Q: What does OFR2 give for cubic HgTe (F-43m, No. 216)?
A: The elastic constant C33 is 52.0 GPa, the elastic constant C44 is 19.8 GPa and the elastic constant C66 is 19.8 GPa.
In experiments on HgTe (F-43m), the C44 is 20.4 GPa (single crystal, 290 K).

Q: What does HSE06 give for A15 Zr3Au (Pm-3n)?
A: The volume is 20.9 Å³ per atom.
When it is measured, the volume is 20.64 Å³/atom (diffraction).

Q: What does optB88-vdW give for xenotime-type LuPO4?
A: The isotropic shear modulus is 71.8 GPa, the isotropic Young's modulus is 187 GPa, the isotropic Poisson's ratio is 0.300, the elastic constant C11 is 294 GPa, the elastic constant C12 is 31.9 GPa and the elastic constant C13 is 102 GPa.
Experiment gives LuPO4 (I41/amd) a shear modulus of 73.3 GPa (Hill average of elastic constants measured by Brillouin scattering), a Young's modulus of 192.1 GPa (Hill average of elastic constants measured by Brillouin scattering), a Poisson's ratio of 0.31 (Hill average of elastic constants measured by Brillouin scattering), a C11 of 320 GPa (Brillouin scattering), a C12 of 36 GPa (Brillouin scattering) and a C13 of 115 GPa (Brillouin scattering).

Q: What does r2SCAN+rVV10 give for Fe2Mo3O8 (P6_3mc, No. 186) (remark: in its own antiferromagnetic order)?
A: The net magnetic moment is 0.00 μB per atom.

Task: estimate the r2SCAN result for Pb2NbO2(SeO3)2Cl (P2_1, No. 4).
Answer: cohesive energy 4.49 eV per atom

Q: What does r2SCAN give for BiMg2VO6 (Pnma, No. 62) (geometry optimized at the r²SCAN+rVV10 level) (remark: of the electrons alone, at long wavelengths)?
A: The refractive index is 1.95 and the birefringence is 0.142.

Q: What does HSE06+D3 give for alpha-Ge?
A: The Debye temperature is 384 K.
Experiment gives it a Debye temperature of 374 K (compiled low-temperature limit).

Q: What does PBEsol give for 1T-VCl2?
A: The volume is 21.5 Å³ per atom.

Task: estimate the r2SCAN+rVV10 with independent particles and HSE06's gap, where absorption reaches 1 per μm result for TlPbI3 (Cmcm) (on the r2SCAN+rVV10 structure).
Answer: theoretical optical gap 3.11 eV
Experiment gives it a band gap of 2.3 eV.

Task: estimate the BEEF-vdW result for CeIr2 (Fd-3m, No. 227).
Answer: volume 18.7 Å³ per atom

Q: What does revPBE give for YB6 (Pm-3m, No. 221)?
A: The formation energy is -0.40 eV per atom.

Q: What does optB86b-vdW give for NiTa2O6 (P4_2/mnm, No. 136)?
A: The spin moment of Ni is 1.53 μB.
As measured, it has an ordered moment of 1.93 μB (for Ni, at 2 K, by neutron diffraction, on a powder).

Q: What does G₀W₀@HSE06 give for chalcopyrite CdGeAs2 (geometry optimized at the r²SCAN+rVV10 level)?
A: The theoretical band gap is 0.62 eV.
As measured, CdGeAs2 (I-42d) has a band gap of 0.54 eV (298 K).

Task: estimate the RPA result for alpha-Na2MoO4 (with r2SCAN cell and atomic positions).
Answer: formation energy -2.15 eV per atom
When Na2MoO4 (Fd-3m) is measured, the formation enthalpy is -1470 kJ/mol (solution calorimetry).

Task: estimate the rVV10 result for palmierite-type Ba3V2O8 (remark: without LO-TO splitting).
Answer: highest zone-center phonon frequency 833 cm⁻¹

Q: What does r2SCAN give for Heusler Co2TiSi?
A: The lattice constant a is 5.722 Å.
As measured, Co2TiSi (Fm-3m) has a = 5.77 Å.

Task: estimate the PBE0 result for α-AlO(OH).
Answer: formation energy -2.40 eV per atom
In experiments on it, the formation enthalpy is -999.4 kJ/mol (diaspore, 298.15 K).

Q: What does r2SCAN with independent particles and HSE06's gap, where absorption reaches 1 per μm give for CdCr2S4 thiospinel (with r2SCAN cell and atomic positions) (remark: by direct transitions alone, 0.52 eV above the indirect gap)?
A: The theoretical optical gap is 2.50 eV.
In experiments on it, the optical gap is 1.6 eV (spinel, 300 K, approximate).

Task: estimate the r2SCAN+rVV10 result for V (Im-3m, No. 229).
Answer: spin moment of V 0.00 μB

Q: What does optB86b-vdW give for scheelite-type CaMoO4?
A: The elastic constant C33 is 127 GPa, the elastic constant C44 is 35.3 GPa and the elastic constant C66 is 43.6 GPa.
Experiment gives it a C33 of 127 GPa (powellite, single crystal, 298 K), a C44 of 36.9 GPa (single crystal, 293 K) and a C66 of 46.1 GPa (single crystal, 293 K).

Task: estimate the BEEF-vdW result for GdPd (Cmcm).
Answer: formation energy -0.86 eV per atom
Experimentally, it has a formation enthalpy of -165 kJ/mol (by direct synthesis calorimetry).

Q: What does PBE+D3 give for EuZnGeS4 (Fddd, No. 70)?
A: The lattice constant a is 12.101 Å, the lattice constant b is 20.121 Å and the lattice constant c is 20.103 Å.
In the lab, EuZnGeS4 (Fddd) shows a = 12.234, b = 20.398, c = 20.682 Å (296 K, diffraction, on the paper's own axes).

Q: What does MS2 give for pyrite-type OsSe2?
A: The lattice constant a is 5.935 Å.
Experiment gives OsSe2 (Pa-3) a = 5.93 Å (C2 (pyrite type)).

Task: estimate the optB86b-vdW result for alpha-NbO2 (I41/a).
Answer: theoretical least direct gap 0.57 eV